DFT results

PBEsol run on infinite-layer CaCuO2 finished: N(E) within ~0.2 eV of EF = 0.175 states/eV per atom, mean carrier speed at the Fermi energy = 6.709 10⁵ m/s
LAK run on Sc2ZrN3 (space group Immm), -0.5% uniaxial strain along [010] finished: N(E) within ~0.2 eV of EF = 0.185 states/eV per atom
LDA run on β-Sn (space group I4_1/amd) finished: N(E) within ~0.2 eV of EF = 0.488 states/eV per atom, mean carrier speed at the Fermi energy = 12.38 10⁵ m/s, intraband plasma frequency ωp (isotropic average) = 9.223 eV, ħω_p,ab = 9.505 eV, Drude plasma frequency for light polarized along c = 8.630 eV, bulk resistivity × MFP, directional mean = 8.249 10⁻¹⁶ Ω m²
LDA run on Sr2Ag3In intermetallic (space group Cm), at 1 GPa finished: N(E) within ~0.2 eV of EF = 0.595 states/eV per atom
SCAN+rVV10 run on LaHfAu2Ga2 intermetallic (space group P-6m2) finished: N(E) within ~0.2 eV of EF = 0.637 states/eV per atom
mBEEF run on VSiSb (space group P4/nmm) finished: N(E) within ~0.2 eV of EF = 0.184 states/eV per atom
r2SCAN run on OsPt2 intermetallic (space group P-3m1) finished: N(E) within ~0.2 eV of EF = 1.064 states/eV per atom, mean carrier speed at the Fermi energy = 4.802 10⁵ m/s, intraband plasma frequency ωp (isotropic average) = 7.683 eV, ħω_p,ab = 8.114 eV, Drude plasma frequency for light polarized along c = 6.739 eV, bulk resistivity × MFP, directional mean = 5.093 10⁻¹⁶ Ω m²
r2SCAN run on indium selenide In2Se (space group R-3m), on the lattice of In2S finished: N(E) within ~0.2 eV of EF = 0.293 states/eV per atom
HSE12s run on Ti4SiSn (space group C2/m) finished: N(E) within ~0.2 eV of EF = 0.667 states/eV per atom
BEEF-vdW run on tungsten vanadium molybdenum carbide W2VMoC4 (space group R3m), on the lattice of Ti2VMoC4 finished: N(E) within ~0.2 eV of EF = 0.565 states/eV per atom
HSE06 run on Zr4W intermetallic (space group I4/m), on the lattice of Ti4W finished: N(E) within ~0.2 eV of EF = 0.831 states/eV per atom
HSE06 run on NiPtCu8 intermetallic (space group P4/m) (remark: doubtful) finished: N(E) within ~0.2 eV of EF = 0.298 states/eV per atom
LDA run on alpha-TiPt, +3.38% shear strain between [100] and [010] finished: N(E) within ~0.2 eV of EF = 1.009 states/eV per atom, mean carrier speed at the Fermi energy = 3.413 10⁵ m/s, E(ε) − E(0) = 4.093 meV atom⁻¹, shear stress τ = 2.576 GPa
OFR2 run on Zr2NiAg (space group Fm-3m) finished: N(E) within ~0.2 eV of EF = 1.319 states/eV per atom, mean carrier speed at the Fermi energy = 3.100 10⁵ m/s
optB88-vdW run on CaY2Ru (space group P4/mmm) finished: N(E) within ~0.2 eV of EF = 0.735 states/eV per atom
PBEsol run on Ti3MoCN3 (space group Pmm2) finished: N(E) within ~0.2 eV of EF = 0.424 states/eV per atom, G_Hill = 187.4 GPa, Hill-averaged Young's modulus = 467.2 GPa, Poisson's ratio (Hill) = 0.247, vL (polycrystal) = 9.346 km/s, polycrystalline shear wave velocity = 5.420 km/s
LDA run on In (space group I4/mmm) finished: N(E) within ~0.2 eV of EF = 0.398 states/eV per atom, mean carrier speed at the Fermi energy = 16.38 10⁵ m/s, intraband plasma frequency ωp (isotropic average) = 10.78 eV, ħω_p,ab = 10.74 eV, Drude plasma frequency for light polarized along c = 10.88 eV, bulk resistivity × MFP, directional mean = 7.033 10⁻¹⁶ Ω m² [experiment: plasma energy = 10.9 eV (unrestricted Drude plus two-Lorentz fit)]
r2SCAN+rVV10 run on CuAgSn (space group P4/nmm) finished: N(E) within ~0.2 eV of EF = 0.370 states/eV per atom
r2SCAN+D3(BJ) run on MoVS2Se2 (space group P3m1) finished: N(E) within ~0.2 eV of EF = 0.135 states/eV per atom, spin polarization P close to the Fermi level = -62.22 %, largest local magnetic moment (spin contribution) = 0.990 Bohr magnetons
MGGAC run on L12 PtNi3 (space group Pm-3m), +2% biaxial strain in the (110) plane finished: N(E) within ~0.2 eV of EF = 1.153 states/eV per atom, mean carrier speed at the Fermi energy = 2.825 10⁵ m/s, spin polarization P close to the Fermi level = -73.75 %, largest local magnetic moment (spin contribution) = 0.904 Bohr magnetons
rVV10 run on SrAgBi intermetallic (space group I4_1md) finished: N(E) within ~0.2 eV of EF = 0.324 states/eV per atom
PBEsol run on yttrium gold germanide YAu3Ge (space group P4mm) finished: N(E) within ~0.2 eV of EF = 0.436 states/eV per atom, G_Hill = 30.21 GPa, Hill-averaged Young's modulus = 83.67 GPa, C11 = 156.0 GPa, C12 = 77.51 GPa, C13 = 116.9 GPa
SCAN run on ZrIrCoAl intermetallic (space group F-43m), -1.2% biaxial strain in the (001) plane finished: N(E) within ~0.2 eV of EF = 0.239 states/eV per atom, mean carrier speed at the Fermi energy = 5.230 10⁵ m/s, spin polarization P close to the Fermi level = 99.79 %, largest local magnetic moment (spin contribution) = 1.372 Bohr magnetons
PBEsol run on WCuSe2 (space group P63mc) finished: N(E) within ~0.2 eV of EF = 0.395 states/eV per atom